Calculated properties

crystal & space group & case & theory & remark & result & measured \\
\hline
Sc$_2$MnCuSi$_4$ & Amm2, No. 38 & -1.2% equibiaxial strain in (001) & CHGNet 0.3.0 (machine-learned potential) & - & strain energy 3.182 meV atom⁻¹; mean in-plane stress σ$_∥$ (positive = tensile) -2.873 GPa & - \\
Ti$_2$FeCo$_9$ & P4/mmm, No. 123 & - & PET-OMat-S (machine-learned potential) & without LO-TO splitting & highest optical phonon frequency at Γ 281 cm-1 & - \\
B20 iron monosilicide & - & - & DFT (PBEsol) & without LO-TO splitting & highest optical phonon frequency at Γ 482 cm-1 & highest zone-centre phonon 436 cm⁻¹ (cubic B20, Raman scattering) \\
InTe$_2$ & P6$_3$/mmc, No. 194 & - & HSE06+D3(BJ) & - & ΔH$_f$ -0.11 eV/atom & - \\